Calculated properties

* NiMg3O4 (Pm-3m, cubic): r2SCAN volume 9.1 Å³/atom
* Tl4PbTe3 (I4/mcm), +1.5% biaxial strain in the (001) plane: PET-MAD-S 1.6 (machine-learned potential) volume 34.0 Å³/atom; vs expt.: unstrained Tl4PbTe3 (I4/mcm): volume = 31.96 Å³/atom (diffraction)
* MnP-type NiSi (Pnma, orthorhombic), at 10 GPa: PBE volume 11.6 Å³/atom; vs expt.: NiSi (Pnma) at ambient pressure: volume = 12.09 Å³/atom (diffraction)
* fcc Ag: PET-OMat-S (machine-learned potential) volume 17.9 Å³/atom; vs expt.: volume = 16.87 Å³/atom (diffraction)
* PtAs2 (P-3m1), started as P31m: PBE+D3(BJ) volume 18.1 Å³/atom; vs expt.: PtAs2 (Pa-3): volume = 17.70 Å³/atom (diffraction)
* Ge3Si3N8 (Cc, monoclinic), +1% biaxial strain in the (001) plane: CHGNet 0.3.0 (machine-learned potential) volume 11.9 Å³/atom
* Cd8PdV3 (P4/mmm, tetragonal): PBE (remark: not the ground state) volume 19.4 Å³/atom
* Au2ZnSb2 (I4/mmm, tetragonal): PBEsol volume 22.1 Å³/atom